DFT results

With r2SCAN, we obtain for stannite copper zinc germanium sulfide [No. 121] (remark: without LO-TO splitting) a highest optical phonon frequency at Γ of 372 cm⁻¹. With PET-OMat-S (machine-learned potential), we obtain for Cu2Fe2Te3S [C2] (remark: not the ground state; doubtful: the cells may differ in a second way, such as a distortion that only some of them made, so their differences needn't come from the stated change; without LO-TO splitting) a highest optical phonon frequency at Γ of 375 cm⁻¹. Calculations on trigonal Ta2TiSi2C5 [No. 156] with r2SCAN (remark: without LO-TO splitting) yield a highest optical phonon frequency at Γ of 777 cm⁻¹. With r2SCAN, we obtain for monoclinic ordered ZnTe0.5Se0.5 [No. 8] ((001) biaxial strain, ε_∥ = +2.4%, ε_⊥ = 0) (remark: without LO-TO splitting) a highest optical phonon frequency at Γ of 223 cm⁻¹. In the lab, unstrained Ba2ZnWO6 (Fm-3m) shows a highest zone-centre phonon of 822 cm⁻¹ (powder, Raman). Calculations on Ba2ZnWO6 [Fm-3m] (+1.2% biaxial strain in the (110) plane) with HSE06 (remark: without LO-TO splitting) yield a highest optical phonon frequency at Γ of 826 cm⁻¹. Calculations on orthorhombic Al5N2P3 [No. 44] with HSE06 (remark: without LO-TO splitting) yield a highest optical phonon frequency at Γ of 723 cm⁻¹. Calculations on Rh3Zn2Sb [P-3m1] (+2% uniaxial strain along [11-20]) with PET-OMat-S (machine-learned potential) (remark: without LO-TO splitting) yield a highest optical phonon frequency at Γ of 195 cm⁻¹. With r2SCAN, we obtain for orthorhombic ordered Ba0.25Sr0.5Ca0.25Se [No. 65] ((010) biaxial strain, ε_∥ = +1.5%, ε_⊥ = 0) (remark: without LO-TO splitting) a highest optical phonon frequency at Γ of 186 cm⁻¹. Calculations on tetragonal Sc2RuCu2 [No. 139] with HSE06 (remark: doubtful; without LO-TO splitting) yield a highest optical phonon frequency at Γ of 308 cm⁻¹. With PBEsol, we obtain for rhombohedral ordered SnSe0.8Te0.2 [No. 166] (at the lattice parameters of Pb5Se4Te) (remark: without LO-TO splitting) a highest optical phonon frequency at Γ of 136 cm⁻¹. With MACE-MPA-0 (machine-learned potential), we obtain for Pb4HgS5 [I4] (remark: without LO-TO splitting) a highest optical phonon frequency at Γ of 220 cm⁻¹. With HSE06+D3(BJ), we obtain for monoclinic GeBiTe2Se [No. 5] (-1% biaxial strain parallel to (001)) (remark: without LO-TO splitting) a highest optical phonon frequency at Γ of 311 cm⁻¹.